crystal, space group, method, remark, result, measured
Zr₄C₂BiS, "P-6m2, no. 187", r²SCAN, -, width of the hyperbolic region 0.00 eV; average interband ε₂ between 800 and 2500 nm 33, -
CaSn(OH)₂Br₂, "P3m1, no. 156", r²SCAN, -, ΔEf -1.6 eV per atom, -
Mn₅Se₈, "F-43m, no. 216", r²SCAN, -, closest Mn–Se contact distance 2.47 angstrom, -
EuCoGe₃, "I4mm, no. 107", r²SCAN, -, "relative change in magnetic moment per unit volumetric strain, (dM/M)/(dV/V) 0.06; bulk modulus 94.9 GPa", "bulk modulus 75.6 GPa (BaNiSn3-type tetragonal, 300 K, synchrotron powder XRD)"
RbPb2NpBr8, P2/m, r2SCAN+U, -, ΔEf -1.5 eV per atom, -
PdSn(BO₃)₂, "P-1, no. 2", r²SCAN, -, closest B–O contact distance 1.34 angstrom; closest Sn–O contact distance 1.98 angstrom; closest Pd–O contact distance 2.05 angstrom, -
MgBeO2, Pna21, r²SCAN, -, B/G ratio 2.05; longitudinal wave velocity 9.57 km s⁻¹; transverse sound velocity 5.20 km s⁻¹; average speed of sound 5.80 km s⁻¹; Debye temp. 829 K; minimum lattice contribution to the thermal conductivity 2.6 W m⁻¹ K⁻¹, -
Pd₂Au, "C2/c, no. 15", r²SCAN, -, site-resolved magnetic moment (Pd) 0.16 μ_B, -
orthorhombic perovskite YCoO₃, -, r2SCAN+SOC, -, valence-band spin splitting 0.00 meV; valence-band linear Rashba/Dresselhaus spin-splitting coefficient 0.00 eV Å; spin-splitting energy ΔE (CB) 0.00 meV; conduction-band spin-splitting constant α 0.00 eV Å, -
infinite-layer SrCuO₂, -, r²SCAN, "With all its spins parallel, the crystal lies 29 meV per spin above this order in r2SCAN, which is far less than in the model. So its spins don't follow the model, and none of these values can be relied on", Weiss temperature θW -385 K, -
ZrPd₂Au₆, "C2/m, no. 12", r²SCAN, -, free-carrier plasma frequency 4.25 eV; RMS Fermi velocity 6.16 ×10⁵ m/s; resistivity–mean free path product (ρλ) 18.1 ×10⁻¹⁶ Ω m²; minimum plasma frequency 4.16 eV; highest plasma frequency ωp in any direction 4.44 eV; electrical resistivity times electron mean free path (ρ·λ) for transport along the best axis 16.6 ×10⁻¹⁶ Ω m², -
RbCo₅S₈, "C2/m, no. 12", r²SCAN, -, V/N 16 A^3/atom, -